PBE+D3 gives zincblende SiC (-1.5% biaxial strain in the (111) plane) a cell volume per atom of 10.2 Å³ per atom. As measured, unstrained SiC (F-43m) has a volume of 10.35 Å³/atom (diffraction). PET-MAD-S 1.6+D3(BJ) (machine-learned potential) predicts that Sb2Te3 in R-3m, #166 has a cell volume per atom of 32.9 Å³ per atom. As measured, Sb2Te3 (R-3m) has a volume of 31.24 Å³/atom (diffraction). PBEsol predicts that AlBN2 in P-4m2, #115 (+1% biaxial strain in the (110) plane) has a cell volume per atom of 8.1 Å³ per atom. PET-OMat-S (machine-learned potential) gives Lu2Sc2Ge3 in P-6m2, #187 (at 6 GPa) a cell volume per atom of 24.0 Å³ per atom.